Within PBEsol+D3(BJ), Ga₂BN₂P (space group Imm2, #44) is found to have a computed smallest direct gap of 1.356 eV.
Within LDA, the neutral Hᵢ defect in Ti₂V₈GeSi₅ (space group P1, #1) (32-atom cell, from the pure elements) (remark: doubtful: it includes the strain energy of another functional's geometry) is found to have a defect formation energy of -0.70 eV.
In the lab, bulk BaSnO3 (cubic perovskite, Pm-3m) shows a smallest direct gap of 3.57 eV (single crystal, 300 K, STEM-EELS). Within HSE06, the (112̄0) facet of barium stannate (BaSnO₃) (space group R3̄, #148) (8.5 Å film) is found to have a computed smallest direct gap of 3.942 eV.
Within GGA-PBEsol, the (110) surface of Co2GaGe (space group Fm-3m) (6.1 Å film) is found to have a work function of 4.88 eV.